PET-OMat-S (machine-learned potential) run on PbCd₃S₄ (No. 6) finished: atomic volume = 28 Å³ per atom
DFT (LDA) run on As₄Te₃ (No. 166) finished: atomic volume = 25 Å³ per atom
DFT-PBEsol run on YAuOS (No. 67), +1% biaxial strain parallel to (001) finished: atomic volume = 17 Å³ per atom
DFT-r2SCAN run on full-Heusler MnFe₂Si finished: atomic volume = 11 Å³ per atom; vs experiment: volume = 10.92 Å³/atom (diffraction)
SCAN+rVV10 run on NaBe4P3 (R-3m) finished: atomic volume = 14 Å³ per atom
r2SCAN+D3(BJ) run on Nb₂MoWSe₈ (No. 6) finished: atomic volume = 21 Å³ per atom
DFT-PBEsol run on CdZn₃Se₃Te (No. 46) finished: atomic volume = 25 Å³ per atom
TPSS run on WC-type tantalum carbide finished: atomic volume = 12 Å³ per atom; vs experiment: TaC (Fm-3m): volume = 11.04 Å³/atom (diffraction)